compound, space group, case, experiment, theory, remark, result
Ag1 Cu1 Sc2 Se4, I-4, at 4 GPa, -, LDA, -, mean atomic volume 23.1 Å^3/atom
Au1 La1 Sc1 Si2, I-4m2, -, -, PET-MAD-S 1.6 (machine-learned potential), without LO-TO splitting, highest phonon wavenumber at q = 0 (without LO–TO splitting) 355 cm-1
In1 Mg1 Sc2, C2/m, -, -, r2SCAN, -, density of electronic states g(E) within roughly 0.4 eV on either side of the Fermi level 0.783 states/eV per atom
S1 Sc2, P4/nmm, +0.75% (100) biaxial strain, -, PBEsol, -, density of electronic states g(E) within roughly 0.2 eV on either side of the Fermi level 0.862 states/eV per atom; E_strain 0.891 meV atom⁻¹; average in-plane stress (tensile positive) 0.856 GPa
Cu3 Ga2 Y1, Cmmm, -, -, SCAN, -, density of electronic states g(E) within roughly 0.2 eV on either side of the Fermi level 0.332 states/eV per atom
Hf1 N4 Ta3, Pmmm, -, -, PBEsol, -, mean atomic volume 10.7 Å^3/atom
Cs2RbGaF6, Fm-3m, -, -, r2SCAN, -, "lowest ω_opt(Γ) (< 0 if imaginary) 45.26 cm-1; orientationally averaged electronic relative permittivity εr,∞ 2.213; directionally averaged long-wavelength refractive index 1.488; double refraction (ne − no) 0.000"
Ba2 Cd3 Ge1, R-3m, -, -, WC, -, density of electronic states g(E) within roughly 0.2 eV on either side of the Fermi level 0.660 states/eV per atom
Ga2AlBP4, R3m, -0.75% biaxial strain in the (11-20) plane, -, GFN1-xTB (tight binding), -, mean atomic volume 19.5 Å^3/atom
Ag1 Si1 Sr1, P63/mmc, constrained to the SrCuSi lattice, -, PBEsol, "doubtful: the average over energy may be far from the value at the Fermi level itself, and can even change the other way", density of electronic states g(E) within roughly 0.2 eV on either side of the Fermi level 0.528 states/eV per atom
As2 Ba1 Cu1 Nb1, I-4m2, -, -, PBEsol, -, density of electronic states g(E) within roughly 0.2 eV on either side of the Fermi level 0.741 states/eV per atom; Voigt–Reuss–Hill shear modulus 32.70 GPa; Hill Young's modulus EH 84.93 GPa; single-crystal elastic constant C11 110.9 GPa; single-crystal elastic constant C12 64.52 GPa; single-crystal elastic constant C13 49.25 GPa
Ga1 Rh1 Zn2, P63/mmc, -, -, r²SCAN+SOC, -, mean atomic volume 15.1 Å^3/atom
BaMgPH, P63mc, -1% biaxial strain in the (0001) plane, -, HSE06, -, computed direct band gap 2.336 eV; E_strain 1.521 meV atom⁻¹; average in-plane stress (tensile positive) -1.073 GPa
Cr3 N2, R-3m, -, -, r2SCAN, -, ΔHf -0.40 eV atom⁻¹
Hg2SSe, P-4m2, -, -, CAM-B3LYP, -, computed bandgap energy 2.37 eV
In5GaSe6, Cm, -, -, LDA, -, electron band mass 0.13 m0
As1 Au2 Bi1 Ca2, P3m1, -, -, r2SCAN, -, single-crystal elastic constant C33 42.47 GPa; single-crystal elastic constant C44 25.87 GPa; Poisson's ratio (Hill) 0.296; longitudinal wave speed cL in a polycrystal 3.094 km/s; isotropic aggregate VS 1.666 km/s; elastic-constant Debye temperature TD 191.0 K
CSi3, Pmmn, -, -, r2SCAN, -, mean atomic volume 14.8 Å^3/atom
Ba3Ca3BiSb2H3, R32, -, -, PBEsol, -, longitudinal wave speed cL in a polycrystal 3.412 km/s; isotropic aggregate VS 1.850 km/s; elastic-constant Debye temperature TD 203.4 K
Cu1 P1 S1 Si1, R3m, -, -, r2SCAN, -, ΔHf -0.43 eV atom⁻¹
TaSi2C3, P3m1, -1% uniaxial strain along [0001], -, AM05, -, "density of electronic states g(E) within roughly 0.2 eV on either side of the Fermi level 0.380 states/eV per atom; E_strain 1.407 meV atom⁻¹; uniaxial stress (+ tensile, − compressive) -4.035 GPa"
Sc4In3N7, R3m, -, -, PET-OMat-S (machine-learned potential), -, single-crystal elastic constant C44 90.84 GPa; Poisson's ratio (Hill) 0.247; longitudinal wave speed cL in a polycrystal 7.304 km/s; isotropic aggregate VS 4.231 km/s; elastic-constant Debye temperature TD 607.9 K
Bi1 La1 Ni1, F-43m, -, -, HSE06, -, mean atomic volume 24.9 Å^3/atom
Hf2 Ni1 Zr1, P4/mmm, -, -, rSCAN, -, ΔHf -0.20 eV atom⁻¹
Sc2TeS, R3m, -, -, r²SCAN+SOC, -, ΔHf -1.74 eV atom⁻¹
InAlN2, Pmn21, +0.8% uniaxial strain along [010], "Al0.5In0.5N (alloy, wurtzite, P63mc): optical gap = 2.56 eV (film, sputtered on sapphire, degenerate n-type 10^20-10^21 cm-3, Burstein-Moss shifted)", DD-r²SCANH, -, computed direct band gap 2.484 eV
RbC2N2Br, C2/m, -1.5% biaxial strain in the (001) plane, -, evGW@r²SCAN, -, computed direct band gap 9.356 eV
scandium(III) selenide (Sc2Se3), R-3, -, Sc2Se3 (Fddd): band gap = 2.13 eV, HSE06, -, computed direct band gap 2.086 eV
beta-hafnium nitride bromide, -, -, -, rVV10, -, computed bandgap energy 1.77 eV
silicon (Si), Ia-3, at 8 GPa, "Si (Fd-3m) at ambient pressure: highest zone-centre phonon = 521 cm⁻¹ (at room temperature, by Raman spectroscopy)", LDA, without LO-TO splitting, highest phonon wavenumber at q = 0 (without LO–TO splitting) 528 cm-1
Mn1 Pt2, Immm, -, -, OFR2, not the ground state, mean atomic volume 14.6 Å^3/atom
VPt3, Pm-3m, -2% uniaxial strain along [111], -, PET-OMat-S (machine-learned potential), without LO-TO splitting, highest phonon wavenumber at q = 0 (without LO–TO splitting) 191 cm-1